Computed values

We ran DFT (r2SCAN) on CdIn4P4Se (space group R3m) (remark: without LO-TO splitting) and found that its highest zone-center phonon is 327 cm⁻¹.
When TiCaF6 (space group Fm-3m, #225) is calculated with DFT-PBEsol (remark: without LO-TO splitting), the highest zone-center phonon is 645 cm⁻¹.
We ran hybrid DFT (HSE06) on ZrSc2CaO6 (space group R-3, #148) (remark: without LO-TO splitting) and found that its highest zone-center phonon is 637 cm⁻¹.
When frankdicksonite (BaF2) is calculated with DFT-PBEsol (remark: without LO-TO splitting), the highest zone-center phonon is 243 cm⁻¹. In experiments on BaF2 (Fm-3m), the highest zone-centre phonon is 240.9 cm⁻¹ (fluorite, single crystal, 300 K, Raman spectroscopy).
We ran MACE-MPA-0 (machine-learned potential) on Gd3ScO (space group Pm-3m) (remark: not the ground state; without LO-TO splitting) and found that its highest zone-center phonon is 315 cm⁻¹.
When Ga4NAs2Bi (space group I-42m, #121) is calculated with PET-OMat-S (machine-learned potential) (remark: without LO-TO splitting), the highest zone-center phonon is 485 cm⁻¹.
When δ-WC is calculated with MACE-MPA-0 (machine-learned potential) (remark: without LO-TO splitting), the highest zone-center phonon is 614 cm⁻¹.
When MoNbSi4C6 (space group P3m1, #156) is calculated with MACE-MPA-0 (machine-learned potential) (remark: without LO-TO splitting), the highest zone-center phonon is 727 cm⁻¹.
We ran SevenNet-0 (machine-learned potential) on Bi2O2Te (space group I4/mmm, #139) (remark: without LO-TO splitting) and found that its highest zone-center phonon is 309 cm⁻¹.
We ran PET-OMAD-S+D3(BJ) (machine-learned potential) on TeS2 (space group R-3m, #166) (-3% biaxial strain in the (0001) plane, other dimensions held) (remark: doubtful: it relaxed to a cell whose proportions differ from the given one's by over 8%; without LO-TO splitting) and found that its highest zone-center phonon is 325 cm⁻¹.
When ScGe2 (space group Cmcm, #63) (+1% biaxial strain in the (001) plane) is calculated with HSE12s (remark: without LO-TO splitting), the highest zone-center phonon is 276 cm⁻¹.
When BaMgPd2Zn2 (space group P-3m1) (+0.5% biaxial strain in the (11-20) plane) is calculated with DFT-PBEsol (remark: without LO-TO splitting), the highest zone-center phonon is 243 cm⁻¹.
When AlPO4 (space group Cmmm) is calculated with DFT (r2SCAN) (remark: without LO-TO splitting), the highest zone-center phonon is 935 cm⁻¹.
When K2CsI3 (space group P-3m1, #164) is calculated with PET-OMAD-S (machine-learned potential) (remark: without LO-TO splitting), the highest zone-center phonon is 114 cm⁻¹.
We ran HSE06+D3(BJ) on RhLiF4 (space group Cmmm, #65) (remark: without LO-TO splitting) and found that its highest zone-center phonon is 594 cm⁻¹.
When In2Ga2AlN5 (space group R3m) is calculated with DFT-PBEsol (remark: without LO-TO splitting), the highest zone-center phonon is 747 cm⁻¹.
When NbOClBr2 (space group C2, #5) is calculated with r2SCAN+D3(BJ) (remark: without LO-TO splitting), the highest zone-center phonon is 649 cm⁻¹.
We ran DFT (r2SCAN) on Al5N4As (space group Imm2, #44) (remark: without LO-TO splitting) and found that its highest zone-center phonon is 759 cm⁻¹.
When Si5C3Ge2 (space group I-4m2, #119) (-1.6% biaxial strain in the (001) plane) is calculated with DFT (r2SCAN) (remark: without LO-TO splitting), the highest zone-center phonon is 747 cm⁻¹.
We ran DFT-PBEsol on AuRuNb6 (space group Pm-3, #200) (remark: without LO-TO splitting) and found that its highest zone-center phonon is 279 cm⁻¹.
We ran hybrid DFT (HSE06) on GaNi2Hf3 (space group P4/mmm, #123) (remark: without LO-TO splitting) and found that its highest zone-center phonon is 186 cm⁻¹.
When GaSc2N3 (space group Cmcm, #63) is calculated with DFT (r2SCAN) (remark: without LO-TO splitting), the highest zone-center phonon is 636 cm⁻¹.
We ran MACE-MPA-0 (machine-learned potential) on Au5Ta (space group C2/m, #12) (remark: doubtful: it relaxed to a cell whose proportions differ from the given one's by over 8%; without LO-TO splitting) and found that its highest zone-center phonon is 144 cm⁻¹.
When Ti3O (space group Cmmm, #65) is calculated with MACE-MPA-0 (machine-learned potential) (remark: without LO-TO splitting), the highest zone-center phonon is 375 cm⁻¹.